Calculated properties

manganese aluminum silicide (Mn4Al3Si) [P4/mmm] by GGA-PBEsol (remark: without LO-TO splitting) => highest optical phonon frequency at Γ 361 cm^-1
barium gold silver arsenide (Ba2AuAgAs2) [Amm2] by r²SCAN => DOS within ~0.4 eV of EF 0.053 states/eV per atom, Γ-point frequency of the computational cell's topmost phonon branch 178.2 cm^-1
chalcopyrite As2SnZn [I-42d], -1.6% [001] uniaxial strain by r²SCAN => average volume per atom 25.2 Å^3/atom [experiment: unstrained As2SnZn (I-42d): volume 25.04 Å³/atom (diffraction)]
YMgAl4 [F-43m] by MACE-MPA-0 (machine-learned potential) => longitudinal wave speed cL in a polycrystal 6.040 km s⁻¹, speed of sound (shear waves, polycrystal) 3.184 km s⁻¹, Debye characteristic temperature from elastic data 393.4 K
LaLuO3 [P3m1] by GGA-PBEsol => unit-cell parameter a 3.748 Å, c lattice constant 5.873 Å, crystal density 8.412 g/cm³, average distance from each atom to its closest neighbor 2.270 Å, shortest bond length from La to its first coordination sphere 2.324 Å, maximum distance from La to its first-shell neighbors 2.619 Å
ordered Rb0.5Li0.5AgTe [P-3m1] by optB88-vdW => average volume per atom 28.2 Å^3/atom
As2F2O6Se [P-3] by rVV10 => average volume per atom 14.5 Å^3/atom
AsGa6P2Sb3 [P3m1] by HSE (remark: doubtful: it includes the strain energy of another functional's geometry) => formation energy from the elements -0.30 eV atom⁻¹